r2SCAN+rVV10 predicts that triclinic AgHg3Cd8Se12 in P1 has a heat of formation of -0.52 eV per atom.

DFT-r2SCAN gives alpha-Na2PtO3 in C2/c a magnetic moment per atom of 0.00 μB per atom.

DFT-r2SCAN predicts that the tetragonal SrZnIn3 (112) surface in I4mm has a r2SCAN energy change on adsorption of CH4 without dissociation of -0.17 eV.

G0W0 from r2SCAN gives monoclinic digallium tritelluride in Cc a calculated Eg^QP (G₀W₀) of 1.46 eV. When Ga2Te3 (F-43m) is measured, the band gap is 1.3 eV.

DFT-r2SCAN predicts that rhombohedral Zn2TeSe in R3m has a shear elastic modulus of 27 GPa and a Young's modulus (Y) of 70 GPa.

DFT-r2SCAN gives cubic Sr2HoTaO6 in Fm-3m a theoretical density of 7.11 g/cc and a ΔE vs. competing phases of 62 meV atom⁻¹.

DFT-r2SCAN predicts that the (110) surface of LaIrSi in P213 has a vacuum work function of 2.67 eV.

vdW-DF-cx predicts that trigonal bismuth monotelluride in P-3m1 has a theoretical density of 8.25 g/cc, a ΔE vs. competing phases of 4 meV atom⁻¹ and an electronic DOS g(EF) of 0.02 per eV per atom. Experiment gives it a density of 8.16 g/cm³ (tsumoite, natural mineral, directly measured).

r2SCANh gives arsenopyrite-type RuSbTe in P21/c a mean atomic volume of 22.0 Å^3/atom.

DFT-r2SCAN predicts that the triclinic Mn3Fe9Co (12-2) surface in P1 has a surface energy of 2.20 J m⁻².

DFT-HSE06 gives cubic MgZn3S4 in P-43m a calculated min. direct gap of 3.62 eV. In the lab, Zn0.75Mg0.25S (alloy, P63mc) shows a band gap of 3.95 eV (film, 300 K, optical transmission).

r2SCAN+rVV10 predicts that the hexagonal Ta3AsTe3 (21-30) surface in P63/m has a vacuum work function of 4.56 eV.

DFT-r2SCAN gives fcc thorium a mean atomic volume of 32.1 Å^3/atom. Measurements on it find a volume of 32.86 Å³/atom (diffraction).

DFT-r2SCAN predicts that the tetragonal Cd2SnS4 (100) surface in I-42m has a surface energy of 0.38 J m⁻².

DFT-r2SCAN predicts that trigonal Ba24MoTe15O72 in P3m1 has a mean atomic volume of 15.3 Å^3/atom.

DFT-r2SCAN predicts that the (110) surface of Sc2OsRh in Fm-3m has a surface energy of 2.13 J m⁻².

r2SCAN+U predicts that CuAl2O4 in I41/amd has a magnetic moment per atom of 0.00 μB per atom.

DFT-r2SCAN predicts that La2Fe2Co15 in R-3m has a bulk modulus K of 134 GPa.

DFT-r2SCAN gives monoclinic Cs8Hg7CrH8F48 in Cm a heat of formation of -1.82 eV per atom.

r2SCAN+rVV10 predicts that the indium orthovanadate-V (010) surface has a surface energy of 0.88 J m⁻².

r2SCAN+rVV10 predicts that hexagonal Sc8Te in P-62m has a heat of formation of -0.31 eV per atom.

DFT-HSE06 gives PtC6N4H12Cl2 in P-1 a calculated band gap Eg of 4.36 eV.

DFT-r2SCAN predicts that the CsCl-type osmium monosilicide (211) surface has a vacuum work function of 4.99 eV.

DFT-r2SCAN predicts that hexagonal LuPb2 in P6/mmm has a heat of formation of -0.12 eV per atom.

DFT-r2SCAN predicts that the orthorhombic Y5In2O2 (010) surface in Imma has a surface energy of 0.92 J m⁻².

DFT-r2SCAN gives the point defect Va_Ni (q = 0) in hexagonal HfNi6Si4 in P-6m2 a M_tot(with vacancy) − M_tot(pristine) of 0.00 Bohr magnetons.

optB86b-vdW predicts that trigonal Pt17BO36 in P-3m1 has a magnetic moment per atom of 0.00 μB per atom.

DFT-r2SCAN gives Hf12Zr24C36O in P2/m (no spin) a heat of formation of -1.03 eV per atom.

DFT-r2SCAN gives Cu2ZrSn in P63/mmc a magnetic moment per atom of 0.00 μB per atom.

DFT-r2SCAN predicts that the rhombohedral Y4N3S (01-15) surface in R-3m has a vacuum work function of 2.51 eV.

r2SCAN+rVV10 predicts that the orthorhombic ZrNb2C (100) surface in Cmmm has a vacuum work function of 4.41 eV.

the study of a molecule's splitting in DFT (r2SCAN, on a path from the gas that only a learned potential relaxed) predicts that the (0001) surface of Zr2Ti2C3 in R-3m (remark: on (0001)) has a ΔE‡_diss from H2O(g) (r²SCAN) of 0.00 eV.